First-principles data

orthorhombic C3 N1 Ti3 V1 (Pmmm) | r²SCAN | theoretical density 5.27 g/cm³ | formation energy ΔE<sub>cp</sub> relative to the most competing phases 23 meV per atom | cohesive energy 6.92 eV/atom | electronic density of states at the Fermi level N(E<sub>F</sub>) 0.36 per eV per atom
triclinic magnesium tungsten molybdenum selenide (Mg<sub>2</sub>WMo<sub>5</sub>Se<sub>8</sub>) (P1) | HSE06 | calculated E<sub>g</sub> (direct) 2.08 eV | calculated band gap with SOC 1.88 eV
tetragonal barium molybdenum oxide (Ba<sub>2</sub>MoO<sub>4</sub>) (I4/mmm), nonmagnetic calculation | r2SCAN+rVV10 | heat of formation -2.74 eV/atom
triclinic silver niobium fluoride (AgNb<sub>2</sub>F<sub>12</sub>) (P-1) | r2SCAN+rVV10 | calculated band gap E<sub>g</sub> 1.34 eV
Ti2ZnN (P-3m1), (0001) surface | r²SCAN | work function Φ 4.45 eV
trigonal Hg1 I1 O6 Sc1 (P-31c) | r2SCAN+rVV10 | modulus of rigidity (G) 26 GPa | Young's modulus 73 GPa
tetragonal Ge1 Hg18 S20 (P-42m) | HSE06 | calculated band gap with SOC 0.62 eV
Mg5Mn2O8 (Immm) | HSE06 | calculated band gap E<sub>g</sub> 2.35 eV
rhombohedral titanium niobium nitride (TiNbN<sub>2</sub>) (R-3m) | PBEsol | bulk modulus B 318 GPa
cubic magnesium palladium boride (Mg<sub>4</sub>Pd<sub>12</sub>B) (Im-3m) | r²SCAN | heat of formation -0.53 eV/atom
MoNiPd (Pmmn), (010) surface, no spin | r²SCAN | surface energy γ 2.40 J/m²
rhombohedral zinc nitride (Zn<sub>3</sub>N<sub>2</sub>) (R-3m) | r²SCAN | modulus of rigidity (G) 28 GPa | Young's modulus 79 GPa
tetragonal mercury zinc beryllium telluride (HgZn<sub>2</sub>BeTe<sub>4</sub>) (P-42m) | r²SCAN | volume per atom 28.6 Å^3/atom
cubic calcium ruthenium hydride (Ca<sub>2</sub>RuH<sub>6</sub>) (Fm-3m), (111) facet | r2SCAN+rVV10 | ionization energy 4.10 eV
Sr2MnSbO6 (I4/m) | r2SCAN+U | bulk modulus B 150 GPa
GeS (P31c) | optB86b-vdW | total magnetic moment per atom 0.00 μ_B/atom
tetragonal Ba-Sc-Ir compound BaScIr (P4/nmm) | r²SCAN | bulk modulus B 21 GPa
orthorhombic SiS<sub>2</sub> | r2SCAN+rVV10 | heat of formation -0.75 eV/atom [measured: formation enthalpy = -250.6 kJ/mol, or -0.8658 eV/atom (298 K)]
trigonal K1 Pt1 Sr2 Y1 Zn3 (P3m1) | r²SCAN | average surface energy of the equilibrium crystal shape 0.37 J/m² | Wulff area fraction of the main facet family 62 % | particle flatness (Wulff model) 3.28 | elongation of the equilibrium morphology 1 | sphericity of the Wulff shape 0.73 | formation energy at a particle size of 5 nm -0.344 eV/atom
MnSb2O6 (P42/mnm) | HSE06 | calculated band gap E<sub>g</sub> 1.11 eV [measured: MnSb2O6 (P321): band gap = 1.78 eV (nanostructure, photoacoustic spectroscopy)]
hexagonal La-Ir-In compound LaIrIn (P6<sub>3</sub>/mmc) | r²SCAN | total magnetic moment per atom 0.00 μ_B/atom
hexagonal indium selenide (In<sub>2</sub>Se) (P6<sub>3</sub>/mmc) | r²SCAN | volume per atom 28.1 Å^3/atom
trigonal Ni-Pt-Sn compound NiPt<sub>3</sub>Sn<sub>4</sub> (P-3m1), (10-10) facet, slab: large | RPBE | DFT (RPBE) adsorption energy for H* -0.22 eV | DFT (RPBE) adsorption energy for S* -0.26 eV | hydrogen adsorption energy minus sulfur adsorption energy calculated with the RPBE functional 0.04 eV
trigonal cesium thorium telluride (CsTh<sub>2</sub>Te<sub>3</sub>) (P-3m1) | r²SCAN | volume per atom 37.9 Å^3/atom